First-principles data

Compound, Space group, System, expt., Theory, Remark, Result
LuRu2Si2, I4/mmm, -, -, DFT (PBE), -, density of states N(E) averaged over approximately EF ± 0.2 eV 0.499 states/eV per atom
AlGaP2, P-4m2, -, -, DFT (PBEsol), doubtful, effective mass of electrons 0.41 mₑ
tetragonal WRuCuAl5, "P4/mmm, No. 123", -, -, DFT (PBEsol), -, ρ_calc 7.158 g/cm³; average nearest-neighbour interatomic distance 2.615 Å; lattice parameter a 3.793 Å; c 7.796 Å; average Ru-site bond length (12 nearest neighbors) 2.623 Å
tetragonal B2AsSb, "P-4m2, No. 115", -, -, DFT (PBEsol), -, Voigt–Reuss–Hill shear modulus 102.9 GPa; Hill-averaged Young's modulus 239.9 GPa; C11 268.2 GPa; C12 22.13 GPa; C13 66.17 GPa
2H-LiNbS2, "P63/mmc, No. 194", at 6 GPa, LiNbS2 (P63/mmc) at ambient pressure: volume = 15.49 Å³/atom (diffraction), PET-OMat-S (machine-learned potential), -, volume per atom 15.0 Å3/atom
cubic Sc3PbC, "Pm-3m, No. 221", -, -, DFT (PBEsol), -, volume per atom 18.3 Å3/atom
L12 Pt3Sn, "Pm-3m, No. 221", at 12 GPa, -, DFT (PBEsol), -, C44 102.2 GPa; Voigt-Reuss-Hill Poisson ratio ν_VRH 0.366; longitudinal wave speed cL in a polycrystal 4.634 km s⁻¹; shear sound speed (polycrystalline) 2.128 km s⁻¹; θD^el 287.2 K
rhombohedral AlBAs2, "R3m, No. 160", -, -, B3LYP, -, calculated Eg (direct) 1.749 eV